DFT results

Crystal	Symmetry	Case	Functional	Remark	Theoretical band gap [eV]	experiment
W₇Ge	I4/mmm, tetragonal	-	PBEsol	-	0.0	-
Pb₂Cd₄Se₃Te₃	Cm, monoclinic	-	TASK	-	1.7	-
Cl	Cmce	-	HSE06+D3	-	4.4	-
Cd6ZrO8	Fm-3m	at 2 GPa	GW (G0W0@r²SCAN)	-	1.3	-
Co₃Pt	P-6m2, hexagonal	-	mBEEF	-	0.0	-
Pd₇Ge	Fm-3m, cubic	-1.2% biaxial strain in the (001) plane	r²SCAN	-	0.0	-
In₅AlP₄As₂	P3m1, trigonal	-	r²SCAN+SOC	-	0.7	-
In₂Ga₂Sn₃	P-1, triclinic	-	HSE06	-	0.0	-
Cd₃ZnSe₂Te₂	R3m, rhombohedral	-	HSE06	-	1.2	-
Ag₂CdGeS₃Te	Pm, monoclinic	-	vdW-DF2	-	0.0	-
Cs2NiBrCl5	I4mm	+2.4% biaxial strain in the (001) plane, other dimensions held	HSE06	-	1.8	-
CdGeTeO₆	P-31m, trigonal	-1.5% biaxial strain in the (0001) plane	r²SCAN+D3(BJ)	-	0.0	-
Mg₃In₂Pb₃	Immm, orthorhombic	-	SG4	-	0.0	-
LuNi2 Laves phase	Fd-3m	on the lattice of PuNi2	LDA (VWN)	-	0.0	-
Sr3Hf2S7	I4/mmm	-	LAK	-	1.1	-
LaRu₂FeO₆	R3, rhombohedral	+1.2% biaxial strain in the (0001) plane	HSE06	-	0.0	-
Rb₄BeAsP	R3m, rhombohedral	-	DD-RSH-CAM	-	2.1	-
CaRhFeAsP	Imm2	+1.5% shear strain between [010] and [001]	r²SCAN	-	0.0	-
La₂PdCuO₆	R-3, rhombohedral	+1% biaxial strain in the (0001) plane	LDA	-	0.0	-
In6AlP3As4	R3m	-	HSE06	-	0.0	-
aluminium chloride	P2₁/c, monoclinic	at 8 GPa	LDA	-	3.8	-
ScZn₂Ga	Cmcm, orthorhombic	on the lattice of YZn2Ga	r²SCAN	-	0.0	-
C₄HClN₂S₂	P2₁/c, monoclinic	at 1 GPa	HSEsol	-	2.2	-
C₄H₅N₃Se	P-1, triclinic	at 1.5 GPa	HSE06+D3	doubtful: the cell isn't fully relaxed	4.4	-
In₃Ga₂As₃Sb₂	Imm2, orthorhombic	-	HSE06	-	0.2	-
MoCo₅Si₄	P4/mmm, tetragonal	-	MS-B86bl	-	0.0	-
Mg3Zn3S2Se4	P3m1	at 1 GPa	HSE06	-	2.9	-
MoCoSi	Pnma, orthorhombic	-	HSE06	-	0.0	-
Au₃Al	Immm, orthorhombic	-	HSE06	-	0.0	-
Ta₄N₃	I4/mmm, tetragonal	-	PBEsol	-	0.0	-
hafnium triselenide	P2₁/m, monoclinic	-2% biaxial strain in the (001) plane	HSE06+D3(BJ)	-	0.6	unstrained HfSe3 (P21/m): band gap = 1.02 eV
Ca₂CoNi₃	C2/m, monoclinic	-	r²SCAN	-	0.0	-